Calculated properties

| formula | space group | system | functional | volume [Å³/atom] | expt. |
|---|---|---|---|---|---|
| Hg3SeTe3Zn | Cm, #8 | - | DFT-HSE06 | 32.1 | - |
| Al3AsGaP2Sb | Amm2, #38 | - | DFT-HSE06 | 23.1 | - |
| silver tetrachloroaurate (AgAuCl4) | C2/c, #15 | - | DFT (LDA) | 21.6 | volume = 24.88 Å³/atom (diffraction) |
| potassium azide (KN3) | R-3m, #166 | - | DFT-PBEsol | 20.2 | KN3 (I4/mcm): volume = 16.62 Å³/atom (diffraction) |
| Cu2PtZr | P4/mmm, #123 | - | BLYP | 16.7 | - |
| Hg2MgPbS4 | I-42m, #121 | - | DFT-HSE06 | 27.2 | - |
| AlBGa2Sb4 | P3m1, #156 | ε_biax = +2% in the (0001) plane | rev-vdW-DF2 | 28.1 | - |
| B2O6SnTi | R-3, #148 | - | DFT-PBEsol | 11.0 | - |
| AuPSr2 | R-3m, #166 | - | DFT-r2SCAN | 31.5 | - |
| BrLi10N3 | P-6m2, #187 | ε_biax = -1% in the (0001) plane | DFT-r2SCAN | 12.7 | - |
| LaPtSi3 | I4mm, #107 | - | N12 | 17.4 | - |
| K2Li2Se4Zr | C2/m, #12 | - | DFT-HSE06 | 24.5 | - |
| B3 beryllium sulphide | - | ε_biax = -0.5% in the (111) plane | optPBE-vdW | 14.5 | - |
| ScTl2InCl6 | R3 | - | MACE-MPA-0 (machine-learned potential) | 34.0 | - |
| AuPbBi | F-43m | - | DFT-r2SCAN | 28.7 | - |
| Cs2RbMg3H9 | R-3m | -3% uniaxial strain along [11-20] | WC | 15.5 | - |